DFT results

PBE predicts that BaP₂N₄ (Imm2, no. 44) has a theoretical E_g^dir of 3.95 eV. HSE06 predicts that gittinsite (CaZrSi₂O₇) has a theoretical E_g^dir of 6.64 eV, a density ρ of 3.64 g/cc and a formation energy with respect to competing phases of 3 meV/atom. Measurements on CaZrSi2O7 (C2) find a density of 3.63 g/cm³ (gittinsite). HSE06 predicts that aluminum oxyfluoride (AlOF) (Pnma, no. 62) has a theoretical E_g^dir of 7.30 eV and a density ρ of 3.40 g/cc. r2SCAN gives barium thorate (BaThO₃) (Imma, no. 74) a theoretical E_g^dir of 4.25 eV. r2SCAN+U predicts that CsLaCe₂Br₁₀ (I4/mmm, no. 139) has a theoretical E_g^dir of 1.93 eV. HSE06 predicts that Hg₇Ga₁₁Ge₇P₂₅ (P1, no. 1) has a theoretical E_g^dir of 1.55 eV. HSE06 predicts that Li₂OsNbO₆ (R3, no. 146) has a theoretical E_g^dir of 2.14 eV and a density ρ of 6.41 g/cc. HSE06 gives CaO2 (Pnma) a theoretical E_g^dir of 5.05 eV. HSE06 gives WSb₂O₆ (Pc, no. 7) a theoretical E_g^dir of 2.79 eV. As measured, WSb2O6 (P-1) has a band gap of 2.42 eV (nanostructure, UV-vis absorption edge of a suspension). r2SCAN+U predicts that lead manganite (PbMnO₃) (P6₃mc, no. 186) has a theoretical E_g^dir of 2.42 eV. PBE gives PbCl3 (R-3) a theoretical E_g^dir of 1.20 eV. r2SCAN+rVV10 predicts that KSbSeS (P1, no. 1) has a theoretical E_g^dir of 1.48 eV.